Crystal & Space group & Case & Method & Remark & Result & measured \\
\hline
cubic AuZnAl & F$\bar{4}$3m & - & GGA-PBEsol & without LO-TO splitting & ω$_{max}$(Γ) 235 1/cm & - \\
cubic perovskite PbZrO$_{3}$ & - & 8 GPa & GGA-PBEsol & without LO-TO splitting & ω$_{max}$(Γ) 619 1/cm & - \\
monoclinic MgCd$_{2}$ZnTe$_{4}$ & Cm & under biaxial strain of +2% in the (001) plane, other dimensions fixed & GGA-PBE & doubtful & strain energy 6.250 meV/atom & - \\
trigonal Hf$_{4}$ZrSe$_{10}$ & P$\bar{3}$m1 & (0001)-plane biaxial strain: +2.4% & HSE06@PBE & - & computed band gap 1.1 eV & - \\
rhombohedral GaAl$_{6}$N$_{7}$ & R3m & (0001)-plane biaxial strain: -1% & GGA-PBEsol & - & direction-averaged hole mass m$_{h}$ (harmonic mean) 0.715 mₑ; strain energy 3.384 meV/atom; average in-plane stress (σ$_{xx}$ + σ$_{yy}$)/2 (tensile > 0) -5.042 GPa & - \\
trigonal Ta$_{2}$Si$_{3}$C$_{5}$ & P3m1 & - & GGA-PBE & - & lattice parameter a 3.198 angstrom; c-axis lattice parameter 13.56 angstrom; crystallographic density D$_{x}$ 6.998 g/cc; nearest-neighbor distance averaged over all atoms 1.959 angstrom; shortest center-to-vertex distance in the Ta coordination polyhedron 2.037 angstrom; longest Ta bond length in the first coordination shell 2.169 angstrom & - \\
AlCl3 & - & sheet & GGA-PBE & - & CBM depth below vacuum 2.4 eV & - \\
tetragonal YNbO$_{4}$ & P$\bar{4}$m2 & - & rVV10 & doubtful & m$_{e}$* 0.63 mₑ & - \\
monoclinic Co$_{2}$GeS$_{2}$Se & P2$_{1}$ & - & PET-OMat-S (machine-learned potential) & - & heat of formation -0.4 eV per atom & - \\
orthorhombic V$_{2}$H & C222 & - & r²SCAN & - & density of states within about 0.2 eV of the Fermi energy 0.641 states/eV per atom; mean Fermi speed 3.515 10⁵ m/s & - \\
Al$_{2}$BN$_{3}$ & - & free-standing 2D crystal, -1% in-plane biaxial strain & PET-MAD-S 1.6 (machine-learned potential) & - & softest optical mode frequency at q = 0 (negative if unstable) 136.2 1/cm & - \\
trigonal InAlPAs & P3m1 & uniaxial ε_[11$\bar{2}$0] = +4.5%, ε$_{⊥}$ = 0 & GGA-PBE & - & nearest-neighbor distance averaged over all atoms 2.520 angstrom; shortest center-to-vertex distance in the Al coordination polyhedron 2.486 angstrom; longest Al bond length in the first coordination shell 2.537 angstrom & - \\
trigonal Re$_{2}$S$_{3}$Se & P3m1 & - & SCAN & - & density of states within about 0.2 eV of the Fermi energy 0.703 states/eV per atom & - \\
Janus SnSSe & P3m1 & - & PET-OMat-S+D3(BJ) (machine-learned potential) & - & volume per atom 24 Å³/atom & - \\
tetragonal Sr$_{2}$ZrPbO$_{6}$ & P4/mmm & - & LDA & - & softest optical mode frequency at q = 0 (negative if unstable) -188.3 1/cm; relative permittivity ε$_{r}$ (electronic contribution, averaged over directions) 4.802; long-wavelength refractive index n$_{∞}$ averaged over polarisation directions 2.191; Δn (n$_{e}$ − n$_{o}$) -0.023 & - \\
trigonal Se & - & - & PBE+D3(BJ) & - & softest optical mode frequency at q = 0 (negative if unstable) 125.3 1/cm & - \\
ZrS$_{2}$ & - & free-standing 2D crystal, +1% in-plane biaxial strain & MACE-MPA-0 (machine-learned potential) & - & softest optical mode frequency at q = 0 (negative if unstable) 158.6 1/cm & - \\
cubic BaTiO$_{3}$ & - & (001)-plane biaxial strain: -1.5% & GGA-PBE & - & computed E$_{g}$^dir 1.816 eV & unstrained BaTiO3 (Pm-3m): band gap = 3.41 eV (thermal gap from high-temperature equilibrium conductivity (above 600 C), conductivity minimum vs PO2) \\
cubic KPb$_{2}$O$_{6}$I & Fm$\bar{3}$m & - & GGA-PBEsol & - & m$_{e}$* 0.38 mₑ & - \\
monoclinic NbWMo$_{2}$S$_{8}$ & Cm & -2.4% [010] uniaxial strain & PBE+D3(BJ) & - & strain energy 7.178 meV/atom; uniaxial stress (+ tensile, − compressive) -5.412 GPa & - \\
orthorhombic Ag$_{2}$CuSn & Pmm2 & uniaxial ε_[010] = +2%, ε$_{⊥}$ = 0 & GGA-PBEsol & - & density of states within about 0.2 eV of the Fermi energy 0.266 states/eV per atom; strain energy 2.719 meV/atom; uniaxial stress (+ tensile, − compressive) 2.526 GPa & - \\
orthorhombic LiZnF$_{3}$ & Cmcm & 16 GPa & GGA-PBE & - & longest F bond length in the first coordination shell 2.009 angstrom; dilatation ΔV/V -15.88 % & - \\
monoclinic BaCdOSe & Pm & at the lattice parameters of BaHgOSe & GGA-PBE & doubtful: the result may have an error that comes from the set-up or the analysis & first-shell ⟨d⟩ at the Cd site 2.364 angstrom & - \\
lonsdaleite Si & - & - & rev-vdW-DF2 & without LO-TO splitting & ω$_{max}$(Γ) 501 1/cm & highest zone-centre phonon = 516 cm⁻¹ (4-layer polytype, powder, Raman at room temperature) \\
cubic Zn$_{3}$P$_{2}$ & Pn$\bar{3}$m & - & LAK & - & computed band gap 0.0 eV & Zn3P2 (tetragonal, P42/nmc): band gap = 1.5 eV (direct) \\
monoclinic ZrTiO$_{4}$ & P2$_{1}$/m & - & GGA-PBE & - & m$_{e}$* 1.28 mₑ & - \\
Mo2SSeTe2 & P3m1 & (0001) in-plane biaxial strain of +2% & rev-vdW-DF2 & - & computed band gap 0.0 eV & - \\
hexagonal LiI & - & - & GW (G₀W₀@PBE) & - & computed band gap 6.4 eV & LiI (P63mc): optical gap = 6.12 eV (film, exciton spectrum) \\
tetragonal NbMoO$_{5}$ & I4mm & - & CHGNet 0.3.0 (machine-learned potential) & - & volume per atom 19 Å³/atom & - \\
MoHf2CN2 & Imm2, #44 & - & r²SCAN & - & density of states within about 0.2 eV of the Fermi energy 0.363 states/eV per atom & - \\
orthorhombic In$_{2}$TeS & Fmmm & -0.8% [001] uniaxial strain & GGA-PBEsol & - & strain energy 0.307 meV/atom; uniaxial stress (+ tensile, − compressive) -0.269 GPa & - \\
cubic Sm$_{3}$Ni$_{6}$Ga$_{2}$ & Im$\bar{3}$m & - & GGA-PBE & - & volume per atom 16 Å³/atom & volume = 16.45 Å³/atom (diffraction) \\